DFT results

Y4Sb3S [Pmm2, No. 25] | DFT (PBEsol) | V/N: 27.5 A^3/atom
Sr2TeSe2 [I4/mmm, No. 139] | DFT-LDA | V/N: 28.9 A^3/atom
SnHf2S4Se2 [P3m1, No. 156], under biaxial strain of +1.5% in the (0001) plane | rev-vdW-DF2 | V/N: 23.9 A^3/atom
L12 AgCu3 [Pm-3m], on the lattice of PdCu3 | HSE12s | K0: 140 GPa
Ti2ZrSe2Te4 [P3m1], -0.8% biaxial strain in the (0001) plane | MS-B86bl | average DOS within approximately ±0.2 eV of the Fermi level: 0.526 states/eV per atom
CaCuO2 [Cmmm], -3% biaxial strain in the (010) plane | r²SCAN+D3(BJ) | calculated electronic band gap: 0.00 eV [lab value: unstrained CaCuO2 (P4/mmm): band gap = 1.5 eV]
PtNi4Ti [F-43m, No. 216], external pressure of 10 GPa | DFT (r2SCAN) | calculated electronic band gap: 0.00 eV
Al12WTa3 [Immm, No. 71], under biaxial strain of +1% in the (001) plane | DFT (PBEsol) | average DOS within approximately ±0.4 eV of the Fermi level: 0.294 states/eV per atom | energy difference ΔE with respect to the unstrained lattice: 3.305 meV/atom | average in-plane normal stress (+ tensile, − compressive): 3.397 GPa
Ga2CuPd [P4/mmm, No. 123] | SevenNet-l3i5 (machine-learned potential) (remark: without LO-TO splitting) | highest phonon wavenumber at q = 0 (without LO–TO splitting): 194 cm-1
KTlBiH [P3m1] | PET-OMat-S (machine-learned potential) | V/N: 32.2 A^3/atom
Sr2Ca4SeTe5 [C2/m], -2% uniaxial strain along [010] | hybrid DFT (HSE06) (remark: doubtful) | electron effective mass m*: 0.34 mₑ
Ru7Ta [Fm-3m, No. 225] | MS2 | average DOS within approximately ±0.2 eV of the Fermi level: 0.964 states/eV per atom
In4Te2SeS [R3m] | PET-OMAD-S+D3(BJ) (machine-learned potential) | polycrystalline shear modulus in the Voigt-Reuss-Hill approximation: 16.34 GPa | VRH-averaged elastic modulus E: 42.17 GPa | c11: 61.09 GPa | c12: 23.54 GPa | c13: 20.74 GPa | c33: 50.53 GPa
SbTaO4 [Cmc21] | hybrid DFT (HSE06) | formation energy per atom: -2.26 eV atom⁻¹
MnCo [Pnma, No. 62] | DFT (r2SCAN) | average DOS within approximately ±0.2 eV of the Fermi level: 0.969 states/eV per atom | polycrystalline shear modulus in the Voigt-Reuss-Hill approximation: 173.0 GPa | VRH-averaged elastic modulus E: 437.2 GPa | Poisson's ratio (Hill): 0.264 | aggregate compressional wave velocity VP: 7.579 km/s | polycrystalline transverse sound velocity: 4.294 km/s
WTaS2Te2 [P3m1, No. 156], under biaxial strain of -2.4% in the (0001) plane | rev-vdW-DF2 | calculated electronic band gap: 0.00 eV
C14H8O2 [P21/c], at 0.5 GPa | r²SCAN+D3(BJ) | V/N: 9.1 A^3/atom [lab value: C14H8O2 (P21/c) at ambient pressure: volume = 9.93 Å³/atom (260 K, diffraction)]
V5Nb [Cmmm, No. 65], -1.5% biaxial strain parallel to (001), zero out-of-plane strain | DFT (PBEsol) | average DOS within approximately ±0.2 eV of the Fermi level: 1.625 states/eV per atom | energy difference ΔE with respect to the unstrained lattice: 8.373 meV/atom | average in-plane normal stress (+ tensile, − compressive): -6.829 GPa
ordered CsSrP0.5As0.5 [P4mm, No. 99], under biaxial strain of -0.75% in the (001) plane | PBE0 | calculated electronic band gap: 2.47 eV
Al4In2N5Sb [P3m1, No. 156] | hybrid DFT (HSE06) | average DOS within approximately ±0.4 eV of the Fermi level: 0.081 states/eV per atom
Nb2VCN2 [P-3m1, No. 164] | DFT (r2SCAN) (remark: doubtful: a missing or small moment may come from starting with too little spin, or none) | formation energy per atom: -0.99 eV atom⁻¹
Al2YBP4 [Imm2, No. 44] | DFT (PBEsol) | formation energy per atom: -0.17 eV atom⁻¹
TaTi2SiGe5 [C2, No. 5] | DFT (r2SCAN) | average DOS within approximately ±0.2 eV of the Fermi level: 0.304 states/eV per atom
Ni2Mn3Cr [Amm2, No. 38] | r²SCAN+rVV10 | average DOS within approximately ±0.2 eV of the Fermi level: 1.234 states/eV per atom
Ni2Co3 [P4/mmm, No. 123] | PBEsol+DMFT | largest long-lived d-shell local moment in the paramagnetic state: 1.036 μ_B | largest instantaneous d-electron local moment: 1.674 μ_B | quasiparticle mass renormalization: 2.379
Ti2V3Fe [R-3m] | HSEsol | c33: 342.9 GPa | c44: 90.93 GPa | Poisson's ratio (Hill): 0.324 | aggregate compressional wave velocity VP: 7.111 km/s | polycrystalline transverse sound velocity: 3.628 km/s | Debye temperature (elastic): 508.5 K
Al2MnGe [Cmcm, No. 63], under biaxial strain of -3% in the (010) plane | DFT (PBEsol) | calculated electronic band gap: 0.00 eV
ordered Mg0.25Cd0.25Zn0.5Te [P3m1, No. 156] | DFT (r2SCAN) | calculated electronic band gap: 1.63 eV
GaAl3BN5 [Cm] | DFT (PBEsol) | V/N: 9.6 A^3/atom
CrB3 [R-3m, No. 166] | DFT (PBEsol) | V/N: 7.8 A^3/atom
C19H14F6N2 [P-1, No. 2], external pressure of 1 GPa | r²SCAN+D3(BJ) (remark: doubtful) | hole effective mass mh* harmonically averaged over directions: 3.795 mₑ
xenon [P6_3/mmc, No. 194], -3.6% biaxial strain parallel to (0001), zero out-of-plane strain | DFT-LDA | energy difference ΔE with respect to the unstrained lattice: 10.03 meV/atom | average in-plane normal stress (+ tensile, − compressive): -0.852 GPa